Within r2SCAN+rVV10, Ti2SbTe2 (space group No. 194) is found to have an incompressibility of 42 GPa.
Within DFT-r2SCAN, CaTiGe (space group No. 129) is found to have an incompressibility of 61 GPa.
Within DFT-r2SCAN, KHf4Ta5C8Sb2 (space group No. 166) is found to have an incompressibility of 169 GPa.
Ni12In2AlTe2 (space group I4mm) was studied in DFT-PBEsol, where its incompressibility equals 151 GPa.
Be2Zn3Al5As5Te5 (space group No. 17) was studied in DFT-r2SCAN, where its incompressibility equals 63 GPa.
Al2Hf3N6 (space group R-3m) was studied in r2SCAN+rVV10, where its incompressibility equals 228 GPa.
413 MAX phase AlTi4N3 was studied in DFT-r2SCAN, where its incompressibility equals 213 GPa. As measured, it has a bulk modulus of 216 GPa (powder, synchrotron X-ray diffraction in a diamond anvil cell to 55 GPa).
CaMgSi2N4 (space group No. 7) was studied in r2SCAN+rVV10, where its incompressibility equals 166 GPa.
Within DFT-r2SCAN, SrIr4Sn6 (space group I-42m) is found to have an incompressibility of 128 GPa.
Sr7Sn10As12 (space group P2/m) was studied in DFT-PBEsol, where its incompressibility equals 46 GPa.
Within DFT-r2SCAN, HfTi2Ir5 (space group No. 38) is found to have an incompressibility of 266 GPa.
TaSiP (space group No. 129) was studied in DFT-r2SCAN, where its incompressibility equals 185 GPa.
Within r2SCAN+rVV10, In5Ge4Se14 (space group No. 12) is found to have an incompressibility of 32 GPa.
La2Al9 (space group No. 63) was studied in DFT-r2SCAN, where its incompressibility equals 72 GPa.
Within DFT-r2SCAN, NaTi2(PO4)3 (space group R-3c) is found to have an incompressibility of 118 GPa.
Within DFT-r2SCAN, BaNi5Ga3 (space group P63/mmc) is found to have an incompressibility of 102 GPa.